With DFT-PBEsol, we obtain for MnP-type PtGe in Pnma (-1.2% biaxial strain in the (001) plane) an a-axis lattice constant of 5.671 angstrom, a b-axis length of 3.657 angstrom, a unit-cell edge length c of 6.175 angstrom, a calculated density of 13.88 g/cc, a mean distance to the closest neighbouring atom of 2.480 angstrom and a shortest Ge nearest-neighbour distance of 2.480 angstrom. When PtGe (Pnma) is measured, a = 5.719, b = 3.697, c = 6.084 Å (diffraction, on the paper's own axes).
Calculations on 6H-SiC in P6₃mc, hexagonal with PBE0 yield a calculated band-gap energy of 3.66 eV. In experiments on it, the band gap is 3.0 eV (6H, 298 K).
Calculations on InAlO3 in Cm with DFT-PBE yield a cell volume per atom of 11.6 Å³/atom.
With DFT-PBE, we obtain for TiRuSi in Pnma, orthorhombic a N(E) within ~0.4 eV of EF of 0.606 states/eV per atom.
Calculations on Na₂MnVO₄ in C2/m, monoclinic with PBE+U yield a heat of formation of -2.18 eV/atom.
Calculations on Ga₃Al₃PAs₅ in P3m1, trigonal with DFT (LDA) yield a conduction-band effective mass of 0.08 m_0.
With optB86b-vdW, we obtain for CoMnCSe in Pmn2₁, orthorhombic a total magnetic moment per atom of 0.48 μB/atom.
With DFT-PBE, we obtain for InGa₃N₃As in P3m1, trigonal a cell volume per atom of 15.5 Å³/atom.
With MACE-MPA-0 (machine-learned potential), we obtain for Zr₅Mn₅Si₆ in P31m, trigonal a cell volume per atom of 16.0 Å³/atom.
Calculations on Tl₂Cd₂CuO₆ in I4/mmm, tetragonal with DFT-r2SCAN yield a heat of formation of -0.75 eV/atom.
With PET-OMat-S (machine-learned potential), we obtain for YPt₃B in R3̄m, rhombohedral a bulk elastic modulus of 174 GPa. Experimentally, YPt3B (P4mm) has a bulk modulus of 185 GPa (synchrotron powder XRD in a diamond anvil cell with He).
Calculations on cubic perovskite CsCdF₃ with DFT-PBEsol (remark: doubtful) yield a hole effective mass (harmonic mean over directions) of 1.016 m_0.
With DFT-PBEsol, we obtain for Rb2AgSb in Cmcm (-0.8% biaxial strain in the (100) plane) an a-axis lattice constant of 10.95 angstrom, a b-axis length of 8.261 angstrom, a unit-cell edge length c of 6.393 angstrom, a calculated density of 4.600 g/cc, a mean distance to the closest neighbouring atom of 3.192 angstrom and a shortest Ag nearest-neighbour distance of 2.670 angstrom.
With MACE-MPA-0 (machine-learned potential), we obtain for SrCaRu₂O₆ in Amm2, orthorhombic a cell volume per atom of 12.1 Å³/atom.
Calculations on Sc₃AlN₄ in Pm3̄m, cubic with DFT-r2SCAN yield a heat of formation of -1.88 eV/atom.
Calculations on Ca₃SiSe in Imma, orthorhombic (-1% biaxial strain in the (001) plane) with MACE-MPA-0+D3(BJ) (machine-learned potential) yield a cell volume per atom of 28.9 Å³/atom.